{"compound": "famatinite (Cu3SbS4)", "method": "r2SCAN+rVV10", "mean atomic volume [A^3/atom]": 19.1, "experiment": "volume = 19.49 Å³/atom (diffraction)"}
{"compound": "lead metaniobate (PbNb2O6)", "space_group": "P-31m, trigonal", "method": "HSE", "mean atomic volume [A^3/atom]": 14.5, "experiment": "PbNb2O6 (R3m): volume = 13.62 Å³/atom (diffraction)"}